First-principles data

SevenNet-l3i5 (machine-learned potential) gives BaAgN2 in P4/mmm an elastic constant C44 of 32.43 GPa, a Poisson's ratio (Hill average) of 0.337, a longitudinal speed of sound in a polycrystal of 3.949 km/s, a transverse speed of sound in a polycrystal of 1.960 km/s and an elastic Debye temperature of 247.2 K.
HSE06 gives InGa3P2As2 in R3m (+3.38% shear strain between [0001] and [1-100]) a lowest optical phonon at the zone centre (negative if imaginary) of 45.28 cm⁻¹.
GGA-PBEsol predicts that silicon diselenide in No. 122 has a volume of 25.4 Å³ per atom. In experiments on SiSe2 (Ibam), the volume is 28.28 Å³/atom (diffraction).
r²SCAN gives Sr2IrGe in No. 38 a resistivity at 300 K of 33.5 μΩ cm.
HSE06 gives PbMg4SeTe4 in No. 139 (P = 4 GPa) a theoretical band gap of 0.85 eV.
LDA predicts that CsLiZrF6 in No. 149 (remark: doubtful) has a mean electron mass of 1.21 electron masses.
GGA-PBEsol predicts that Pb3Mg2Se2Te3 in No. 44 has a theoretical smallest direct gap of 0.821 eV.
LAK predicts that VNi3 in No. 139 (lattice parameters set to TaNi3 values) (remark: doubtful: the average over energy may be far from the value at the Fermi level itself, and can even change the other way) has a density of states within about 0.2 eV of the Fermi level of 0.810 states/eV per atom.
LDA predicts that LaCoH6 in No. 166 (remark: doubtful) has a hole mass (harmonic mean over directions) of 3.019 m_e.
AM05 gives GaAlAsSb in No. 156 (ε_biax = -3.6% in the (0001) plane) a theoretical smallest direct gap of 0.365 eV.
HSE06 gives SrLaAu2P2 in No. 164 (ε_[11-20] = -2.4%, uniaxial) a theoretical band gap of 0.00 eV.
GGA-PBEsol gives NaIrSe2 in No. 166 a bulk modulus of 60 GPa.
HSE06 predicts that Sr8CoIrAu2 in I4/mmm has a net moment of 0.16 μB per atom.
GGA-PBEsol predicts that Ba4Tl3InP4 in No. 8 has a bulk modulus of 39 GPa.
vdW-DF3-opt1 gives selenium in No. 63 (remark: without LO-TO splitting) a top optical phonon of 373 cm⁻¹. When Se (trigonal, P3121) is measured, the highest zone-centre phonon is 29.5 meV (A1 mode, Raman).
SevenNet-l3i5 (machine-learned potential) gives Ti4ZnCoN2 in No. 38 an energy of formation of -1.04 eV per atom.
r²SCAN predicts that CuPN2 in I-42d (-2.4% uniaxial strain along [001]) has a lowest optical phonon at the zone centre (negative if imaginary) of 114.6 cm⁻¹, a mean electronic relative permittivity of 6.027, a long-wavelength refractive index (mean over directions) of 2.455 and a birefringence (extraordinary less ordinary index) of -0.046.
rVV10 predicts that Ca2LaP2 in No. 166 has an energy of formation of -1.16 eV per atom.
r²SCAN predicts that BaAg2GaGe in I4mm has a lowest optical phonon at the zone centre (negative if imaginary) of 43.03 cm⁻¹.
rev-vdW-DF2 gives indium oxyfluoride in No. 14 a volume of 13.0 Å³ per atom. Measurements on InOF (Fddd) find a volume of 12.48 Å³/atom (diffraction).
LDA predicts that CdSb2 in I4122 has a theoretical band gap of 0.00 eV.
r²SCAN gives HfTa2N in P4/nmm a density of 15.23 g/cm³, a mean distance to the nearest neighbour of 2.310 Å, a lattice constant a of 3.289 Å, a lattice constant c of 11.17 Å and a mean distance from the Ta site to its first shell of neighbours of 2.797 Å.
r²SCAN+rVV10 gives PdNi2ZnCd2 in No. 107 a volume of 14.2 Å³ per atom.
AFQMC predicts that CsKTe in No. 216 has a cohesive energy of 2.487 eV/atom.